When orthorhombic Pd3O4 [Cmmm, orthorhombic] is calculated with HSE, the volume is 12.3 Å³/atom.
We ran WC on hexagonal YScCO [P63mc, hexagonal] and found that its volume is 15.1 Å³/atom.
When chalcopyrite zinc tin arsenide (under 2 GPa) is calculated with GGA-PBEsol, the volume is 24.3 Å³/atom. As measured, ZnSnAs2 (I-42d) at ambient pressure has a volume of 25.04 Å³/atom (diffraction).
We ran DFT-LDA on hexagonal AgCu5 [P-62m, hexagonal] and found that its volume is 11.8 Å³/atom.
When tetragonal ordered MgS0.5Se0.5 [I-42d, tetragonal] is calculated with r²SCAN, the volume is 24.3 Å³/atom.
We ran GGA-PBEsol on cubic Sc4Pd3PtBi4 [P-43m, cubic] and found that its volume is 22.1 Å³/atom.
We ran PET-MAD-S 1.6 (machine-learned potential) on CsClI6 [R-3m] and found that its volume is 46.7 Å³/atom.
We ran GGA-PBEsol on monoclinic ordered NaIn0.5Al0.5SeS [C2, monoclinic] and found that its volume is 25.8 Å³/atom.
When tetragonal ordered Ga0.2Al0.8N [I4/m, tetragonal] (under 4 GPa) is calculated with PET-OMat-S+D3(BJ) (machine-learned potential), the volume is 8.3 Å³/atom.
We ran MS-B86bl on tetragonal AuZn4 [I4/mmm, tetragonal] and found that its volume is 15.0 Å³/atom.
We ran r²SCAN+rVV10 on trigonal Pb2SnSTe2 [P3m1, trigonal] and found that its volume is 30.6 Å³/atom.
We ran r²SCAN on hexagonal Pt2AsTe [P-6m2, hexagonal] and found that its volume is 19.9 Å³/atom.
We ran r²SCAN on CaMgS2 [P4/mmm] and found that its volume is 20.6 Å³/atom.
When orthorhombic PbZnS2 [Pmn21, orthorhombic] is calculated with rVV10, the volume is 26.1 Å³/atom.
When tetragonal CaRhAlSi2 [I-4m2, tetragonal] is calculated with mBEEF, the volume is 16.9 Å³/atom.
We ran HSEsol on tetragonal Mg2Ru2P [P4/mbm, tetragonal] and found that its volume is 15.2 Å³/atom.
When hexagonal Al3PAs2 [P63mc, hexagonal] (ε_[1-100] = -2%, uniaxial) is calculated with GFN1-xTB (tight binding), the volume is 21.3 Å³/atom.
We ran r²SCAN on Y2AgCu3 [P4mm] and found that its volume is 18.4 Å³/atom.
When CsK2Bi [Fm-3m] is calculated with DFT-LDA, the volume is 38.0 Å³/atom.
We ran GGA-PBEsol on body-centered cubic tungsten (ε_[110] = +1.5%, uniaxial) and found that its volume is 15.8 Å³/atom. In the lab, unstrained W (Im-3m) shows a volume of 15.85 Å³/atom (298 K, diffraction).
We ran PET-OMat-S (machine-learned potential) on cubic TaCr2Mn [F-43m, cubic] and found that its volume is 13.0 Å³/atom.
We ran GGA-PBEsol on orthorhombic TaMo2Pt [Ama2, orthorhombic] and found that its volume is 15.8 Å³/atom.
We ran GGA-PBEsol on tetragonal MnFe2Al3 [P4/mmm, tetragonal] (under 4 GPa) and found that its volume is 11.6 Å³/atom.
We ran r²SCAN+D3(BJ) on cubic YScAl4 [F-43m, cubic] and found that its volume is 18.8 Å³/atom.